{"compound": "LaCuOTe", "space_group": "P4/nmm", "method": "evGW@r²SCAN", "computed energy gap [eV]": 3.01, "experimental value": "band gap = 2.31 eV (P4/nmm, 298 K, bulk)"}
{"compound": "fluorite-type SnO2", "space_group": "Fm-3m", "method": "HSE06+D3(BJ)", "computed energy gap [eV]": 1.71, "experimental value": "SnO2 (tetragonal): band gap = 3.6 eV (bulk value)"}
{"compound": "monoclinic Ca2CuGe2", "space_group": "C2/m, no. 12", "system": "uniaxial strain ε = -0.5% along [100]", "method": "PBEsol", "computed energy gap [eV]": 0.00}
{"compound": "orthorhombic Ti3Mo", "space_group": "Cmcm, no. 63", "method": "PBEsol", "computed energy gap [eV]": 0.00}
{"compound": "CaAl2", "space_group": "R-3m", "method": "PBEsol+D3", "remark": "doubtful: it relaxed to a cell whose proportions differ from the given one's by over 8%", "computed energy gap [eV]": 0.00}
{"compound": "LaCdIn5", "space_group": "P4/mmm", "method": "BEEF-vdW", "computed energy gap [eV]": 0.00}
{"compound": "Mn5B2", "space_group": "C2/c", "system": "+3% uniaxial strain along [010]", "method": "HSE12s", "computed energy gap [eV]": 0.00}
{"compound": "cubic Zr2Mn6B", "space_group": "Fm-3m, no. 225", "method": "r²SCAN", "computed energy gap [eV]": 0.00}
{"compound": "hexagonal FeCoPt", "space_group": "P63/mmc, no. 194", "system": "at 3 GPa", "method": "LDA", "computed energy gap [eV]": 0.00}
{"compound": "tetragonal Sm2CrMoO8", "space_group": "I-4m2, no. 119", "method": "HSE06", "remark": "doubtful: the run may have ended in a false, metastable or unconverged electronic or spin state", "computed energy gap [eV]": 0.00}
{"compound": "tetragonal YPd5Al4", "space_group": "P4/mmm, no. 123", "system": "with the lattice vectors of ScPd5Al4", "method": "LDA (VWN)", "computed energy gap [eV]": 0.00}
{"compound": "monoclinic Co2IrPd", "space_group": "P21/m, no. 11", "method": "PBEsol", "computed energy gap [eV]": 0.00}
{"compound": "tetragonal Pt5Au", "space_group": "P4/mmm, no. 123", "method": "r²SCAN+rVV10", "computed energy gap [eV]": 0.00}
{"compound": "C16H4Cl4N4", "space_group": "P-1", "system": "-0.5% biaxial strain in the (010) plane", "method": "r²SCAN+D3(BJ)", "computed energy gap [eV]": 1.74}
{"compound": "monoclinic Sn3Ge2Si7", "space_group": "Cm, no. 8", "method": "MS-B86bl", "remark": "doubtful: the gap is so narrow that the bands may be crossed or inverted", "computed energy gap [eV]": 0.03}
{"compound": "rhombohedral Sc4Ru", "space_group": "R-3m, no. 166", "method": "r²SCAN", "computed energy gap [eV]": 0.00}
{"compound": "trigonal Lu2C", "space_group": "P-3m1, no. 164", "system": "with the lattice vectors of Sc2C", "method": "HSE06", "computed energy gap [eV]": 0.00}
{"compound": "lonsdaleite Si", "method": "TPSS", "computed energy gap [eV]": 0.55, "experimental value": "band gap = 1.2 eV (4-layer polytype, optical transmission)"}
{"compound": "trigonal IrCu4Ag", "space_group": "P3m1, no. 156", "system": "uniaxial strain ε = +3% along [11-20]", "method": "HISS", "computed energy gap [eV]": 0.00}
{"compound": "Co4NiSi5", "space_group": "P4/m", "method": "SOGGA", "computed energy gap [eV]": 0.00}
{"compound": "rhombohedral Sn2C9Si5", "space_group": "R3m, no. 160", "method": "PBEsol", "computed energy gap [eV]": 0.00}
{"compound": "cubic PtLi7", "space_group": "Fm-3m, no. 225", "system": "with the lattice vectors of PtAg7", "method": "rMS-RPBEl", "computed energy gap [eV]": 0.00}
{"compound": "TaTi", "space_group": "P4/nmm", "system": "-3% biaxial strain in the (100) plane", "method": "PBEsol", "computed energy gap [eV]": 0.00}
{"compound": "monoclinic In3TiCu2O6", "space_group": "C2/m, no. 12", "method": "HSE06", "computed energy gap [eV]": 0.00}